In experiments on CaSi (Cmcm), the formation enthalpy is -99.21 kJ/mol (powder, 298 K, Knudsen effusion mass spectrometry and microbalance). optB88-vdW predicts that CrB-type calcium monosilicide (remark: doubtful: it includes the strain energy of another functional's geometry) has a formation energy from the elements of -0.6 eV per atom.
SevenNet-0 (machine-learned potential) predicts that ZrTiSi2 (Pmc21) has a formation energy from the elements of -0.8 eV per atom.
PBE gives InGaSbP (I212121) (remark: doubtful: it includes the strain energy of another functional's geometry) a formation energy from the elements of -0.2 eV per atom.
MACE-MPA-0 (machine-learned potential) predicts that Cd2Zn2Sn3GeO12 (R3) has a formation energy from the elements of -1.6 eV per atom.